First-principles data

Q: What does GLLB-SC give for TiSiC2 [P63mc]?
A: The electron effective mass is 0.47 electron masses.

Task: estimate the PBEsol result for Ag2TaNbO6 [R3] (+2% biaxial strain in the (0001) plane).
Answer: electron effective mass 0.71 electron masses

Task: estimate the rev-vdW-DF2 result for O6 Pb3 Se1 [P2₁/m].
Answer: electron effective mass 1.13 electron masses

Task: estimate the RPBE result for Al1 Hf2 O7 Sc1 [C2].
Answer: electron effective mass 2.10 electron masses

Task: estimate the PBE result for Ge1 O8 Si2 Zr1 [P3] (at a pressure of 2 GPa).
Answer: electron effective mass 0.71 electron masses

Task: estimate the r²SCAN result for corundum-type gallium oxide (uniaxial strain ε = +1% along [0001]).
Answer: electron effective mass 0.25 electron masses
Measurements on Ga2O3 (alpha (corundum, rhombohedral), R-3c) find an electron mass of 0.316 m_e (film, along c, infrared ellipsometry).

Task: estimate the revPBE+D3(BJ) result for Mg2CdZnO4 [Pm] (+0.8% biaxial strain in the (001) plane).
Answer: electron effective mass 0.26 electron masses

Task: estimate the PBEsol result for ordered Sn₀.₁Si₀.₄Ge₀.₅ [I-4] (uniaxial strain ε = +2% along [100]).
Answer: electron effective mass 0.27 electron masses

Task: estimate the PBEsol result for ordered AlP₀.₇₅As₀.₂₅ [Pm] ((100) biaxial strain, ε∥ = +1.5%, ε⊥ = 0) (remark: doubtful).
Answer: electron effective mass 0.32 electron masses

Q: What does AM05 give for hafnium silicate [P-6m2] ((0001) biaxial strain, ε∥ = -4.5%, ε⊥ = 0)?
A: The electron effective mass is 0.69 electron masses.

Task: estimate the r2SCAN+rVV10 result for Ba3SrTa2O9 [P-3m1] (+2% biaxial strain in the (11-20) plane).
Answer: electron effective mass 0.66 electron masses

Q: What does PBEsol give for In2GeSiO7 [Cm] (+3% biaxial strain in the (001) plane)?
A: The electron effective mass is 0.29 electron masses.

Task: estimate the LDA result for ClF3 [Cmc21] (remark: doubtful: this method may have relaxed the cell to another structure than the given one).
Answer: electron effective mass 1.63 electron masses

Task: estimate the optB88-vdW result for scandium nitride [P6₃/mmc] (biaxial ε∥ = -1.5%, (0001) plane).
Answer: electron effective mass 0.37 electron masses

Q: What does PBEsol give for La4YLuO9 [Cm] (+1% biaxial strain in the (100) plane)?
A: The electron effective mass is 1.42 electron masses.

Q: What does PBE+U give for Ba1 Hf2 O6 Pb1 [Pmm2]?
A: The electron effective mass is 0.90 electron masses.

Task: estimate the PBE+D3 result for CuCNSe [R3m].
Answer: electron effective mass 0.51 electron masses

Q: What does r²SCAN give for Ce1 O1 S1 [F-43m] (remark: doubtful)?
A: The electron effective mass is 3.31 electron masses.

Task: estimate the LDA result for aluminum niobate [P-4m2] (remark: doubtful).
Answer: electron effective mass 0.69 electron masses

Q: What does GLLB-SC give for a sheet of ordered MoS₀.₅Se₁.₅ (biaxial in-plane strain ε = -1.6%)?
A: The electron effective mass is 0.61 electron masses.

Q: What does r2SCAN+D3(BJ) give for InGaN2 [Cm] (-3% uniaxial strain along [001])?
A: The electron effective mass is 0.10 electron masses.

Q: What does LDA give for ordered Sr₀.₅Ca₀.₅S [R-3m]?
A: The electron effective mass is 0.38 electron masses.

Task: estimate the rSCAN result for a sheet of cadmium fluoride.
Answer: electron effective mass 0.54 electron masses

Task: estimate the r²SCAN result for ordered Ga₀.₅Al₀.₅As₀.₅Sb₀.₅ [I2₁2₁2₁].
Answer: electron effective mass 0.14 electron masses